Task: estimate the hybrid DFT (HSE06) result for cubic barium metastannate.
Answer: calculated energy band gap 2.51 eV
As measured, it has a band gap of 2.95 eV (cubic perovskite, single crystal, optical transmission).